Simulation summary

- ThGeO4 [I41/amd]: hybrid DFT (HSE06) εs 13.2
- indium gallium aluminum oxide InGa₂AlO₆ [Cm, monoclinic]: DFT (r2SCAN) εs 10.4
- M-YTaO4 [C2/c]: hybrid DFT (HSE06) εs 18.4
- indium aluminum oxide InAlO₃ [C2/m, monoclinic]: hybrid DFT (HSE06) εs 8.6
- strontium magnesium hafnium oxide SrMgHf₇O₁₆ [P1, triclinic]: PBE0 εs 17.9
- La3VO6 [Cmc21]: r2SCAN, with HSE06's ε∞ εs 20.4
- Ho₂TeS₂ [Immm, orthorhombic]: DFT (r2SCAN) εs 13.7
- LiNbO3-type magnesium metastannate: DFT (r2SCAN) εs 10.6 [lab value: MgSnO3 (phase not stated): static permittivity = 33 (ceramic, 293 K, at 1 MHz)]
- bismuth tantalum oxide Bi₄Ta₂O₁₁ [P1̄, triclinic]: DFT (r2SCAN) εs 66.7
- barium holmium oxide BaHo₂O₄ [Pnma, orthorhombic]: DFT (r2SCAN) εs 17.8
- zinc molybdenum oxide Zn₃Mo₂O₉ [P2₁/m, monoclinic]: DFT (r2SCAN) εs 8.8
- scandium oxyorthosilicate (Sc₂SiO₅) [C2/c, monoclinic]: hybrid DFT (HSE06) εs 10.2
- BiInO3 [Pna21]: DFT (r2SCAN) εs 47.4 [lab value: BiInO3 (Pnma): static permittivity = 45 (film, impedance analyser)]
- neodymium iron oxide Nd₃FeO₆ [Cmc2₁, orthorhombic]: r2SCAN, with HSE06's ε∞ εs 14.4
- ordered Sr₀.₇₅Ca₀.₂₅O [Pm3̄m, cubic]: PBE0 εs 34.9
- Ba7MgW8O32 [P1]: B3LYP εs 9.7